formula; space group; system; method; remark; result; measured
PdAuAg6; P-6m2; neutral Ag interstitial, 24-atom cell, from the pure elements; DFT (LDA); doubtful: it includes the strain energy of another functional's geometry; defect formation enthalpy ΔH_f 1.66 eV; -
Fe5Ga; C2/m; (100) surface, 6.9 Å film; DFT-PBEsol; -; magnetic moment per atom 1.98 μB/atom; -
Ta3W5C3N5; Pm; neutral N vacancy (site 4 of 5), 32-atom cell; DFT-HSE06; -; density of states within about 0.4 eV of the Fermi energy 0.300 states/eV per atom; -
Ga₂Mg₃PdY₃; P31m; Ca_Y, substituted fraction x = 1/9; DFT-HSE06; -; density of states within about 0.4 eV of the Fermi energy 0.601 states/eV per atom; -
Ca4Ga2Al; R-3m; neutral Ga interstitial, 28-atom cell; PBEsol+D3(BJ); -; density of states within about 0.4 eV of the Fermi energy 0.619 states/eV per atom; -
BaNiO₃ (barium nickelate); P6₃mc; Sc_Ba, substituted fraction x = 1/6; DFT-r2SCAN; doubtful; substitution energy E_sub 0.77 eV; -
SZr₂; P-3m1; -; DFT-PBEsol; -; "density of states within about 0.2 eV of the Fermi energy 0.465 states/eV per atom; mean magnitude of the group velocity on the Fermi surface 3.251 10⁵ m/s"; -
Si₆TaTi₂; C222; -; optB86b-vdW; -; calculated E_gap 0.00 eV; -
In₃Pd₂; P-3m1; Y_In (11-fold site), substituted fraction x = 1/18; HSE12s; -; density of states within about 0.4 eV of the Fermi energy 0.260 states/eV per atom; -
BaCrO₄ (barium chromate); Cmcm; (100)-oriented surface, t_film = 7.7 Å; DFT-r2SCAN; -; calculated E_g (direct) 3.022 eV; bulk BaCrO4 (Pnma): band gap 2.63 eV (powder, UV-visible diffuse reflectance)
Pt7Ni5; P2/m; neutral Pt vacancy (next to 7 Ni and 5 Pt), 24-atom cell, Pt-rich; r2SCAN+rVV10; doubtful: it includes the strain energy of another functional's geometry; defect formation enthalpy ΔH_f 1.73 eV; -
CrCu₈; I4/mmm; (100)-oriented surface, t_film = 7.6 Å; r2SCAN+rVV10; -; magnetic moment per atom 0.45 μB/atom; -
Mg4La5Ag; P4/mmm; In substituting for Ag, 1 in 4; DFT-HSE06; -; density of states within about 0.4 eV of the Fermi energy 0.868 states/eV per atom; -
half-Heusler PtSbTm; -; (110)-oriented surface, t_film = 4.6 Å; DFT-r2SCAN; -; surface energy σ 0.90 J/m2; -
IrNi2Ge; P4/mmm; -; HISS; -; density of states within about 0.4 eV of the Fermi energy 0.377 states/eV per atom; -
GeSi₄Sn; P-3m1; Ga_Sn, substituted fraction x = 1/6; DFT-PBEsol; -; substitution energy E_sub -0.50 eV; -
CaCu₆Sb₄; P3; Ca_Sb⁰ (9-fold site), 33-atom cell, chemical potentials of the pure elements; r2SCAN+SOC; doubtful: it includes the strain energy of another functional's geometry; defect formation enthalpy ΔH_f -1.51 eV; -
Pd2Ni; I4/mmm; (100) surface, 6.8 Å film; HSEsol; -; calculated E_gap 0.00 eV; -
In₂SbTi₅; I4/mmm; (100)-oriented surface, t_film = 10.4 Å; DFT-r2SCAN; -; surface energy σ 1.46 J/m2; -
ZrMoS2Te2; Cm; -; r2SCAN+D3(BJ); -; "unit-cell edge length a 13.21 angstrom; lattice parameter b 3.516 angstrom; unit cell dimension c 6.174 angstrom; interaxial angle β in the conventional cell 99.37 deg"; -
CoGdSi₃; I4mm; (100)-oriented surface, t_film = 4.0 Å; DFT-HSE06; -; "density of states within about 0.2 eV of the Fermi energy 0.269 states/eV per atom; DOS spin polarization near E_F -23.73 %; largest single-site spin moment (m_max) 7.104 μB"; -
AsHf₂SiTe₂; -; Hf_Te⁰ in a sheet, 54-atom cell, chemical potentials of the pure elements; TM; doubtful: it includes the strain energy of another functional's geometry; defect formation enthalpy ΔH_f 5.19 eV; -
Ag₄AlAu; Cmmm; (010)-oriented surface, t_film = 12.5 Å; r2SCAN+SOC; doubtful: the k-mesh, or the interpolation on it, may be too coarse; WF 4.32 eV; -
NiPt₂Y₃; P2₁/m; Vac_Pt⁰ (next to 2 Ni and 7 Y), 24-atom cell, chemical potentials of the pure elements; MACE-MPA-0 (machine-learned potential); -; defect formation enthalpy ΔH_f 2.89 eV; -